wurtzite CuCl, (10-10) facet, t_film = 13.2 Å / r2SCAN (remark: doubtful: the cells may differ in a second way, such as a distortion that only some of them made, so their differences needn't come from the stated change) / ionization energy: 5.47 eV
Ag1 Br2 Cu1 (P3m1, #156), (11-20) facet, t_film = 4.2 Å / LDA / ionization energy: 5.00 eV
Ge2 Mg6 Si1 (Immm, #71), (100) facet, t_film = 4.5 Å / HSE06 / ionization energy: 3.94 eV
Sb2S3 (R-3m), sheet, 2 layers / PBE+D3 / ionization energy: 5.47 eV
Ge1 O4 Zr1 (I41/a, #88), (001) facet, t_film = 5.3 Å / HSE06@PBE / ionization energy: 8.69 eV
Rb2 Se3 (Cmc21, #36), (110) facet, t_film = 18.7 Å / PBE / ionization energy: 3.92 eV
ordered AlAs0.5Sb0.5 (R3m, #160), (11-20) facet, t_film = 8.5 Å / PBE / ionization energy: 5.06 eV
orthorhombic ZnSiN2 (Pna21, #33), (100) facet, t_film = 5.2 Å / HSE06@PBE / ionization energy: 6.52 eV
rhombohedral Bi2Se3 (R-3m), sheet, 2 layers / r²SCAN+rVV10 / ionization energy: 5.80 eV
CuPt-ordered Ga0.5In0.5As, (11-20) facet, t_film = 6.2 Å / HSE06 / ionization energy: 5.35 eV
Pb1 S2 Sn1 (C2/m, #12), (100) facet, t_film = 14.4 Å / PBE (remark: doubtful: the k-points may have missed a band edge, or a crossing of bands) / ionization energy: 4.16 eV
B1 MgO, (001) facet, t_film = 8.5 Å / HSE06@PBE / ionization energy: 6.54 eV; vs experimental value: MgO (Fm-3m): ionisation energy = 6.7 eV (MIES)
O4 Sn3 Zn1 (I4mm, #107), nanosheet, 3 ML / r²SCAN+D3(BJ)-ATM (remark: doubtful) / ionization energy: 5.39 eV
HfZrO4 (Cmmm), (010) surface, 10.4 Å film / LDA / ionization energy: 7.29 eV
MgSnBr6, sheet / PBE / ionization energy: 7.32 eV
NaLaO2 (I41/amd), (110) surface, 8.5 Å film / PBE+D3 / ionization energy: 3.27 eV
rutile GeO2 (P42/mnm), (110) surface, 9.5 Å film / PBEsol / ionization energy: 7.60 eV
ordered In0.5Ga0.5S (R3m, #160), nanosheet, 3 ML / r²SCAN+D4 (remark: doubtful) / ionization energy: 6.54 eV
Br5 Mg4 P1 (P-62m, #189), (10-10) facet, t_film = 20.4 Å / r²SCAN+rVV10 / ionization energy: 5.68 eV
cubic CdF2, (111) facet, t_film = 19.0 Å / r2SCAN / ionization energy: 8.59 eV; vs experimental value: CdF2 (Fm-3m): ionisation energy = 11.7 eV (photoemission threshold, Ar-sputtered and annealed surface, UPS)
chalcopyrite CuInSe2 (I-42d, #122), (110) facet, t_film = 4.1 Å / HSEsol / ionization energy: 6.02 eV; vs experimental value: CuInSe2 (I-42d): ionisation energy = 5.65 eV (single crystal, (011) face, photoelectron spectroscopy)
As1 O4 P1, nanosheet / revPBE+D3(BJ) / ionization energy: 8.54 eV
cuprite Cu2O, (111) facet, t_film = 7.3 Å / HSEsol / ionization energy: 5.87 eV; vs experimental value: ionisation energy = 5.78 eV ((111) face, 90 K, 6 eV laser photoemission)
ordered In0.5Ga0.5Se0.5Te0.5 (P3m1, #156), nanosheet, number of layers: 1 / HSE06@PBE (remark: doubtful) / ionization energy: 6.25 eV